{"compound": "RuGa2", "space_group": "Fddd", "system": "at 3 GPa", "method": "r²SCAN", "theoretical smallest direct gap [eV]": 1.174}
{"compound": "Al2TaNbS8", "space_group": "Immm", "method": "HSE06", "energy of formation [eV/atom]": -0.95}
{"compound": "RuPtO4", "space_group": "Cmmm", "system": "pressure: 6 GPa", "method": "GGA-PBEsol", "theoretical band gap [eV]": 0.00}
{"compound": "RbTlHgS2", "space_group": "P2/c", "method": "r2SCAN+rVV10", "theoretical band gap [eV]": 1.66}
{"compound": "wurtzite zinc(II) oxide", "space_group": "P63mc", "system": "+2% axial strain along [11-20] at fixed cross-section", "method": "Tersoff (force field)", "energy relative to the unstrained cell [meV/atom]": 2.693, "uniaxial stress, positive in tension [GPa]": 3.487}
{"compound": "SrYAu2Zn2", "space_group": "C2/m", "method": "SG4", "density of states within about 0.4 eV of the Fermi level [states/eV per atom]": 0.649}
{"compound": "ZnGa2SnN4", "space_group": "I-4", "method": "HLE17", "theoretical smallest direct gap [eV]": 1.284}
{"compound": "TiNb2WN4", "space_group": "Pmm2", "method": "HSE06", "theoretical band gap [eV]": 0.00}
{"compound": "germanium monoselenide", "space_group": "Cmcm", "method": "r2SCAN+rVV10", "volume [Å³/atom]": 26.2, "experiment": "GeSe (Pnma): volume 22.57 Å³/atom (diffraction)"}
{"compound": "zirconium oxide", "space_group": "Pca21", "system": "(010) in-plane biaxial strain of -1%", "method": "GGA-PBEsol", "remark": "without LO-TO splitting", "top optical phonon [cm-1]": 714, "experiment": "unstrained ZrO2 (monoclinic, P21/c): highest zone-centre phonon 753 cm⁻¹ (powder, Raman spectroscopy)"}
{"compound": "SrMg4", "space_group": "Fmmm", "method": "r2SCAN+D3(BJ)", "theoretical band gap [eV]": 0.00}
{"compound": "ZrRuAl2", "space_group": "F-43m", "method": "GGA-PBEsol", "theoretical smallest direct gap [eV]": 0.307}
{"compound": "ScZrRu2", "space_group": "Fm-3m", "method": "PET-OMAD-S (machine-learned potential)", "bulk modulus [GPa]": 162}
{"compound": "Ga2Al3PN4", "space_group": "R3m", "method": "PBEsol+D3(BJ)", "energy of formation [eV/atom]": -0.79}
{"compound": "β-Ga2O3", "space_group": "C2/m", "system": "+3% biaxial strain in the (010) plane", "method": "GGA-PBEsol", "lowest optical phonon at the zone centre (negative if imaginary) [cm⁻¹]": 103.3, "mean lattice thermal conductivity at 300 K [W/(m K)]": 13.09, "mean lattice thermal conductivity at 300 K with a single isotope of each element [W/(m K)]": 13.20, "experiment": "unstrained Ga2O3 (β, C2/m): thermal conductivity 21 W/(m K)"}
{"compound": "NiRh2", "space_group": "I4/mmm", "method": "r²SCAN", "theoretical band gap [eV]": 0.00}